Computed values

formula  space group  case  theory  remark  formation enthalpy [eV per atom]  lab value
Lu2Pt  Pnma  -  DFT-r2SCAN  -  -1.1  -
Ce₂Ni₄InSi₃  P4̄m2, #115  -  SevenNet-l3i5 (machine-learned potential)  -  -0.7  -
SrBaNb2O6  P4/mmm  -  DFT-r2SCAN  -  -3.2  -
CoPd2PtS6  R-3  -  DFT-r2SCAN  -  -0.3  -
Cu2SnSiP4  Aem2  -  DFT-PBEsol  -  -0.1  -
TiNbC  P3m1, #156  ordering with P3m1 symmetry, 25% of pairs unlike  DFT-r2SCAN  -  -0.7  -
LiCoAs₂O₇  C2, #5  -  PBE+U  -  -1.7  -
Ti2Zr2S7Se  P3m1  -  DFT (LDA)  doubtful: it includes the strain energy of another functional's geometry  -1.5  -
γ′-TiNi₃  -  -  TPSS  doubtful: it includes the strain energy of another functional's geometry  -0.5  TiNi3 (P63/mmc): formation enthalpy -168.8 kJ/mol, or -0.4374 eV/atom (298 K, direct synthesis calorimetry)
La3Cu2Zn4  C2/m  -  AM05  doubtful: it includes the strain energy of another functional's geometry  -0.2  -
Ca2CdSbBi  Cmc21  -  DFT-r2SCAN  -  -0.9  -
RbNa₂Au₃BiAs  R3m, #160  -  DFT-r2SCAN  -  -0.5  -